Within HSE06 hybrid DFT, MoRh2Al5 [#8] is found to have a mean atomic volume of 14.4 Å3/atom.

Experiment gives unstrained WAlO4 (C2/m) a volume of 9.78 Å³/atom (diffraction). WAlO4 [#65] (-0.75% uniaxial strain along [010]) was studied in HSE06 hybrid DFT, where its mean atomic volume equals 9.8 Å3/atom.

Ta2W3Ti2 [#166] was studied in OFR2, where its mean atomic volume equals 16.3 Å3/atom.

Co2Zn2AlSn [Amm2] was studied in DFT (PBEsol), where its mean atomic volume equals 15.4 Å3/atom.